Calculated properties

We ran HSEsol on In4Nb3Hf5 [Cm, no. 8] and found that its cell volume per atom is 20 Å3/atom.
When the (010) surface of InAlPSb [P21/m] (9.9 Å film) is calculated with DFT-r2SCAN, the surface formation energy is 0.4 J/m2.
We ran SevenNet-l3i5+D3(BJ) (machine-learned potential) on scandium oxychloride [Pmmn, no. 59] and found that its formation energy per atom is -3.1 eV per atom. Experimentally, it has a formation enthalpy of -957.3 kJ/mol (298 K).
When a neutral Cs self-interstitial (Cs_i) in AgCs2As [Cmcm, no. 63] (32-atom supercell, referenced to the pure elements) is calculated with WC (remark: doubtful: it includes the strain energy of another functional's geometry), the energy of formation is 1.6 eV.
When a two-dimensional (2D) nanosheet of PtSSe [Cm, no. 8] (layer number N = 1) is calculated with HSE06+D3, the energy of cleavage is 0.4 J/m2.
When a RhIr2Fe(100) slab [I-4m2, no. 119] (3.8 Å thick) is calculated with optB88-vdW, the N(E) within ~0.2 eV of EF is 1.167 states/eV per atom, the spin polarisation in the vicinity of the Fermi level is -4.51 % and the maximum site-projected spin moment is 3.141 μB.
We ran r²SCAN+rVV10 on a Cl dopant on a Te site (ClTe) in zincblende zinc telluride (6.25% Cl substitution) and found that its calculated maximum bandgap in the neighbourhood of the Fermi energy is 1.583 eV and its calculated energy gap between occupied and unoccupied states is 0.000 eV. As measured, undoped ZnTe (cubic, F-43m) has a band gap of 2.25 eV (300 K).
When a L12 Rh3Ti(111) slab (6.6 Å thick) is calculated with optB88-vdW, the work function Φ is 4.8 eV.
We ran DFT-HSE06 on an Au dopant on a Zn site (AuZn) in Zn3MgS4 [P-43m, no. 215] (1/12 substitution) and found that its calculated maximum bandgap in the neighbourhood of the Fermi energy is 2.795 eV and its calculated energy gap between occupied and unoccupied states is 0.000 eV. In the lab, Zn0.75Mg0.25S (alloy, P63mc) shows a band gap of 3.95 eV (film, 300 K, optical transmission).
When a Pb dopant on a Sb site (PbSb) in Ti6CSb [R-3, no. 148] (1/4 substitution) is calculated with r²SCAN+SOC (remark: doubtful: it includes the strain energy of another functional's geometry), the energy of substitution is 1.2 eV.
When a neutral Ge vacancy (VGe) (site 1 of 2) in SnGe3O8 [P2/m, no. 10] (48-atom supercell, referenced to the pure elements) is calculated with SevenNet-0 (machine-learned potential), the energy of formation is 11.5 eV.
We ran DFT-PBEsol on a Ga dopant on a Sn site (GaSn) in SnZr5Ge2 [Fmmm, no. 69] (1/4 substitution) and found that its N(E) within ~0.4 eV of EF is 0.949 states/eV per atom.
We ran PBEsol+D3(BJ) on Bi substituting for Se in Ag2HgGeS2Se2 [Fmm2] (1 in 8) (remark: doubtful: it includes the strain energy of another functional's geometry) and found that its energy of substitution is 1.0 eV.
We ran HISS on the (110) surface of MgZr2Ti [P4/mmm] (4.3 Å film) and found that its work function Φ is 3.5 eV.
When a sheet of CoO8Cl2 [R-3] (2 layers) is calculated with DFT-HSE06, the E_vac − E_VBM is 9.3 eV.
We ran DFT-HSE06 on a Hg dopant on an In site (HgIn) (site 3 of 4) in Sn3In4O12 [P1, no. 1] (1/8 substitution) and found that its length of lattice vector a is 6.158 angstrom, its lattice parameter b is 6.297 angstrom, its lattice parameter c is 6.257 angstrom, its average bond length at the dopant site (6 nearest neighbors) is 2.266 angstrom and its change in average atomic volume is 0.763 %.
We ran DFT (LDA) on CoZr2Ge2 [C2/m, no. 12] and found that its N(E) within ~0.4 eV of EF is 0.699 states/eV per atom.
When a Si dopant on an Al site (SiAl) (site 2 of 3) in Al6Mn [Cmcm, no. 63] (2.78% Si substitution) is calculated with mBEEF, the N(E) within ~0.4 eV of EF is 0.285 states/eV per atom.
We ran v2-sregTM on an AlAu(100) slab [Pnma, no. 62] (15.5 Å thick) and found that its work function Φ is 4.4 eV.
We ran DFT-r2SCAN on a Ga2CdGeO6(001) slab [C2/c, no. 15] (10.5 Å thick) and found that its nearest-neighbor distance averaged over all atoms is 1.850 angstrom, its distance between the top and bottom atomic planes of the slab is 9.742 angstrom and its minimum interatomic distance is 1.754 angstrom.
We ran DFT-HSE06 on Al4CaSr3O10 [P1, no. 1] (remark: doubtful: the cell and its end members may not have kept one structure) and found that its mixing energy relative to Ca2Al2O5 and Sr2Al2O5 in the Ima2 structure is 1.788 meV atom⁻¹.
We ran r²SCAN+D3(BJ) on a HgAg2GeTe4(100) slab [I-42m, no. 121] (15.8 Å thick) and found that its electron affinity χ is 4.9 eV.
When Au3Ag [I4/mmm] is calculated with PET-MAD-S 1.6 (machine-learned potential), the cell volume per atom is 18 Å3/atom.
When a neutral C vacancy (Vac_C) (next to 3 Ta and 3 V) in V2Nb3TaC3 [P3m1, no. 156] (36-atom supercell, referenced to the pure elements) is calculated with DFT-r2SCAN, the energy of formation is 3.3 eV.